Calculated properties

When trigonal In2NSb [P3m1, No. 156] is calculated with PET-OMat-S (machine-learned potential), the cell volume per atom is 23.2 Å^3/atom. We ran rev-vdW-DF2 on tetragonal Rb2SrCaAs2 (rubidium strontium calcium arsenide) [P-4m2, No. 115] and found that its cell volume per atom is 37.7 Å^3/atom. When monoclinic In3GaSeS3 [Pm, No. 6] (-2% (001) biaxial strain) is calculated with PET-OMat-S (machine-learned potential), the cell volume per atom is 26.4 Å^3/atom. We ran r2SCAN+SOC on rhombohedral intermetallic Ta4W [R-3m, No. 166] (-3% uniaxial deformation along [11-20]) and found that its cell volume per atom is 17.4 Å^3/atom. When TiWCu [P4/nmm] (+3.6% biaxial strain in the (110) plane) is calculated with EAM (force field), the cell volume per atom is 16.1 Å^3/atom. We ran r2SCAN+SOC on orthorhombic InGaB2As4 [Amm2, No. 38] and found that its cell volume per atom is 19.2 Å^3/atom. When orthorhombic intermetallic TiRh2 [Cmmm, No. 65] is calculated with GGA-PBEsol, the cell volume per atom is 14.0 Å^3/atom. We ran PET-OMAD-S (machine-learned potential) on cubic YGe3 (yttrium germanide) [Pm-3m, No. 221] and found that its cell volume per atom is 19.3 Å^3/atom. When monoclinic AgGaSe2O8 [C2/m, No. 12] (-3% (001) biaxial strain) is calculated with MACE-MPA-0 (machine-learned potential), the cell volume per atom is 14.5 Å^3/atom. When Li2YO6I [R-3] (at 8 GPa) is calculated with mBEEF, the cell volume per atom is 10.8 Å^3/atom. When orthorhombic K2CaH3F [Immm, No. 71] (+1% (001) biaxial strain) is calculated with HSE06 hybrid DFT, the cell volume per atom is 19.9 Å^3/atom. When trigonal Sc2AlF9 (scandium aluminum fluoride) [P-3m1, No. 164] (-2.4% (0001) biaxial strain) is calculated with DFT-LDA, the cell volume per atom is 13.9 Å^3/atom. Measurements on LaNi2P2 (I4/mmm) at ambient pressure find a volume of 15.47 Å³/atom (diffraction). We ran GGA-PBEsol on tetragonal LaNi2P2 (lanthanum nickel phosphide) [I4/mmm, No. 139] (under an applied pressure of 6 GPa) and found that its cell volume per atom is 14.3 Å^3/atom. When tetragonal BaZnAsF [P4/nmm, No. 129] is calculated with PET-OMAD-S (machine-learned potential), the cell volume per atom is 20.8 Å^3/atom. We ran GGA-PBEsol on rhombohedral LaSc2N (lanthanum scandium nitride) [R-3m, No. 166] and found that its cell volume per atom is 19.9 Å^3/atom. We ran HSEsol on hexagonal intermetallic LaAg3Zn2 [P6/mmm, No. 191] and found that its cell volume per atom is 19.6 Å^3/atom.